Crystal, Symmetry, Functional, Mean atomic volume [Å^3/atom], experiment
AsLi4P3Sr4, Pm, PBEsol, 21.4, -
Hf3S2Se8Ti2, C2/m, rVV10, 24.0, -
rutile vanadium(IV) oxide, -, PBEsol, 9.6, volume = 9.77 Å³/atom (diffraction)
Ti5S4, I4/m, PBEsol, 15.9, -